{"formula": "monoclinic yttrium oxytungstate", "xc": "r2SCAN", "V/N [Å^3/atom]": 12.4, "measured": "Y2WO6 (P212121): volume 13.01 Å³/atom (diffraction)"}
{"formula": "NaWS₃", "sg": "P-1, No. 2", "xc": "r2SCAN+rVV10", "V/N [Å^3/atom]": 22.5}
{"formula": "CaCuP(10-12) surface", "sg": "P6₃/mmc, No. 194", "xc": "r2SCAN+rVV10", "E_vac − E_F [eV]": 3.22}
{"formula": "AgPt2Se3", "sg": "P-3m1", "xc": "r2SCAN+rVV10", "bulk elastic modulus [GPa]": 72}